DFT results

At the DFT (PBE) level, cubic germanium selenide shows a K_0 of 58 GPa. Experimentally, GeSe (Pnma) has a bulk modulus of 37.9 GPa.